First-principles data

r²SCAN0 gives MgO in I4/mcm a calculated least direct gap of 5.90 eV and a density of 3.62 g/cm³. Experimentally, MgO (periclase, Fm-3m) has a density of 3.6 g/cm³ (298 K). Experimentally, MgO (rock salt, Fm-3m) has a band gap of 7.83 eV. HSE predicts that BaCaZr2O6 in #31 has a calculated least direct gap of 5.33 eV and a calculated band gap with spin-orbit coupling of 5.31 eV. HSE gives LTT La<sub>2</sub>NiO<sub>4</sub> a calculated least direct gap of 4.00 eV, a density of 6.99 g/cm³ and an energy above competing phases of 26 meV/atom. Measurements on La2NiO4 (Fmmm) find a density of 7.02 g/cm³ (powder, 298 K, from literature cell parameters, X-ray density). HSE predicts that Na<sub>2</sub>O<sub>3</sub>Zr in Fddd has a calculated least direct gap of 6.10 eV and a calculated band gap with spin-orbit coupling of 6.10 eV. HSE predicts that cubic PbTiO3 in Pm-3m has a calculated least direct gap of 2.73 eV and a calculated band gap with spin-orbit coupling of 2.68 eV. HSE06+D3 predicts that AsClMg<sub>2</sub> in I-42d has a calculated least direct gap of 2.49 eV, a calculated band gap with spin-orbit coupling of 2.20 eV, a density of 2.64 g/cm³ and an energy above competing phases of 252 meV/atom. r²SCAN predicts that SrMgZn2(NH2)3F5 in P1 has a calculated least direct gap of 4.09 eV and a calculated band gap with spin-orbit coupling of 4.06 eV. HSE gives CuKSc<sub>2</sub>Se<sub>4</sub> in Cmcm a calculated least direct gap of 1.72 eV and a calculated band gap with spin-orbit coupling of 1.39 eV.